DFT (r2SCAN) gives PdNi2InSb [P3m1] (at 10 GPa) a unit-cell edge length a of 4.119 Å, a c lattice constant of 5.223 Å, a mass per unit volume of 9.963 g cm⁻³, a nearest-neighbor distance averaged over all atoms of 2.510 Å, a distance from antimony to the closest atom in its first coordination shell of 2.389 Å and a maximum first-shell bond length around antimony of 2.848 Å. DFT (r2SCAN) gives h-BN-type zinc(II) oxide [P63/mmc] a highest Γ-point phonon frequency of the simulation cell of 540.1 cm-1. HISS gives Pd2Al [C2/m] a computed energy band gap of 0.00 eV. rVV10 gives In2IClBr4 [P1] an electron effective mass m* of 0.32 mₑ. GFN1-xTB (tight binding) predicts that RuNi3Si8 [Pm-3m] (under biaxial strain of +2.4% in the (001) plane) has an atomic volume of 15.3 A^3/atom. SOGGA gives LiSrAs [P4/nmm] an electron effective mass m* of 0.16 mₑ. BEEF-vdW gives NiSc [Cmcm] an electronic density of states near the Fermi level (within about 0.2 eV) of 0.782 states/eV per atom and a ⟨v_F⟩ of 3.278 10⁵ m/s. DFT (PBEsol) predicts that GaAlP2 [R-3m] (under biaxial strain of +2% in the (0001) plane) has an elastic strain energy of 8.498 meV/atom and a mean biaxial stress (tension positive) of 3.332 GPa. r²SCAN+D3(BJ) gives ScZr3 [Pmm2] (remark: doubtful: the average over energy may be far from the value at the Fermi level itself, and can even change the other way) an electronic density of states near the Fermi level (within about 0.2 eV) of 0.818 states/eV per atom and a ⟨v_F⟩ of 2.733 10⁵ m/s. RPA@r²SCAN predicts that NaLiS [F-43m] has a formation energy of -1.41 eV per atom. MACE-MPA-0 (machine-learned potential) gives K3Ag3Bi2 [R-3m] an arithmetic mean of the Voigt and Reuss shear moduli of 8.68 GPa, a modulus of elasticity (Hill average) of 22.85 GPa, an elastic constant C11 of 34.42 GPa, an elastic constant C12 of 12.65 GPa, an elastic constant C13 of 13.42 GPa and an elastic constant C33 of 38.13 GPa. DFT (r2SCAN) predicts that LaNiSi2 [R-3m] (fixed SrNiSi2 cell) has a ρ_0λ within the basal plane of 14.38 10⁻¹⁶ Ω m² and a c-axis resistivity–mean free path product of 18.98 10⁻¹⁶ Ω m². DFT (r2SCAN) predicts that LiCuS [P63/mmc] has a minimum optical phonon frequency ω_min at the Γ point (imaginary modes negative) of 52.74 cm-1. DFT (LDA) predicts that AgZnPO4 [I-4] has an atomic volume of 12.9 A^3/atom. Experiment gives AgZnPO4 (P21/c) a volume of 14.08 Å³/atom (296 K, diffraction). MEAM (force field) gives Pt3Al [Pm-3m] (-1.5% uniaxial strain along [111]) an elastic strain energy of 2.584 meV/atom and a uniaxial stress (+ tensile, − compressive) of -3.837 GPa. DFT (PBEsol) gives Mg2ZnSTe2 [Imm2] a minimum optical phonon frequency ω_min at the Γ point (imaginary modes negative) of 43.64 cm-1, a mean electronic dielectric constant ε_∞ of 6.110 and an isotropically averaged refractive index n(λ → ∞) of 2.472.